Computed values

1. layered hexagonal aluminium nitride [#194], (11-20)-oriented surface, 8.3-Å-thick slab: DFT-PBE mean distance to the nearest neighbour 1.891 Å, distance between the film's outermost nuclei 6.701 Å, shortest distance between two atoms 1.873 Å
2. Pb2TeS [#166], (11-20)-oriented surface, 4.4-Å-thick slab: DFT-HSE06 electron affinity 3.10 eV
3. CdPbSeTe [#160], (11-20)-oriented surface, 4.2-Å-thick slab: DFT (LDA) surface energy 0.29 J/m2
4. orthorhombic ZnSb [Pbca], (010) surface, 7.7 Å film: PBE0@PBE electron affinity 3.51 eV
5. wurtzite cadmium(II) selenide, As-on-Se substitution (As(Se)), site fraction 1/18: DFT-HSE06 net spin moment of the cell 1 μB, largest spin moment on one atom 0.224 μB
6. V2NbTa3N6 [#143]: DFT-PBE density of states within about 0.4 eV of the Fermi level 0.198 states/eV per atom, energy of mixing from TaNbN2 and TaVN2 in the P31m structure 1.778 meV/atom
7. Ba6KRb [#187], neutral missing Ba atom (V(Ba)) (site 2 of 2), 24-site supercell: DFT-r2SCAN mean outward shift of the defect site's first shell of neighbours -0.018 Å, largest shift of a host atom 0.238 Å
8. Heusler Co2MnSb [#225], (110)-oriented surface, 8.4-Å-thick slab: DFT (LDA) density of states within about 0.2 eV of the Fermi level 0.624 states/eV per atom, spin polarisation near the Fermi level 6.84 %, largest spin moment on one atom 3.949 μB
9. PbGeO3 (lead metagermanate) [#12], (001)-oriented surface, 13.4-Å-thick slab: DFT (LDA) computed smallest direct gap 1.281 eV
10. AlGa3In2N6 [#156], neutral missing Ga atom (V(Ga)) (site 1 of 3), 36-site supercell: B3LYP (remark: doubtful: the moment doesn't fit the electron count, so bands are partly filled on this k-mesh) computed gap between filled and empty levels 0.000 eV, net spin moment of the cell 2 μB, largest spin moment on one atom 0.554 μB
11. B2NP [#160], (11-20)-oriented surface, 5.8-Å-thick slab: DFT-PBE ionization potential 5.38 eV
12. GeSiN2O [Cm], neutral Ge vacancy, under -2.25% of biaxial strain in the (100) plane (on the ordered crystal's own axes), 30-atom cell: DFT-PBEsol mean outward shift of the defect site's first shell of neighbours 0.090 Å, largest shift of a host atom 0.428 Å
13. Ge3Si [#8]: DFT-r2SCAN formation energy 0.03 eV/atom
14. NiAl (nickel monoaluminide) [#59], (001)-oriented surface, 20.4-Å-thick slab: PW91 (remark: doubtful: it includes the strain energy of another functional's geometry) surface energy 1.16 J/m2
15. B3SbAs2 [#44], (010)-oriented surface, 15.7-Å-thick slab: HSEsol electron affinity 4.58 eV
16. Hf2TiSnS8 [P2/m], sheet, 2 layers: DFT (LDA) computed smallest direct gap 0.534 eV
17. Ga2NP [#115], S-on-N substitution (S(N)), site fraction 1/8: DFT-PBE substitution energy -1.17 eV
18. GaInS3 [#12]: WC (remark: doubtful: it includes the strain energy of another functional's geometry) formation energy -0.61 eV/atom
19. TiS3 [P21/m]: rev-vdW-DF2 volume 18.5 Å³/atom [observed: volume = 18.12 Å³/atom (293 K, diffraction)]
20. GaAl2As2Sb [Cm], (010) surface, 8.4 Å film: DFT-PBE mean distance to the nearest neighbour 2.505 Å, distance between the film's outermost nuclei 7.081 Å, shortest distance between two atoms 2.452 Å
21. SrF2 (strontium difluoride), (110) film, roughly 8 Å in thickness, outermost Sr sites occupied by Ca: DFT-PBE computed smallest direct gap 5.621 eV
22. Au4Ti [#12], Mo-on-Ti substitution (Mo(Ti)), site fraction 1/6: DFT-r2SCAN (remark: doubtful: it includes the strain energy of another functional's geometry) substitution energy 2.72 eV
23. In2SeS [#160], I-on-Se substitution (I(Se)), site fraction 1/7: PBEsol+D3(BJ) computed widest gap near the Fermi level 0.333 eV, computed gap between filled and empty levels 0.000 eV
24. CdSn2Te3 [P-3m1], neutral Cd interstitial, 24-atom cell, from the pure elements: SCAN (remark: doubtful: it includes the strain energy of another functional's geometry) formation energy 1.03 eV